DFT results

beta-BiO4Ta, point defect As_Ta (site 2 of 2), 25% As; optB86b-vdW; theoretical widest gap near the Fermi level: 2.989 eV; theoretical gap between filled and empty levels: 2.989 eV; vs experiment: undoped BiO4Ta (P-1): band gap 3.06 eV (powder, UV-vis diffuse reflectance)
cubic KO3Ta; PBEsol0; theoretical widest gap near the Fermi level: 4.289 eV; theoretical gap between filled and empty levels: 4.289 eV; vs experiment: band gap 3.5 eV (perovskite, approximate)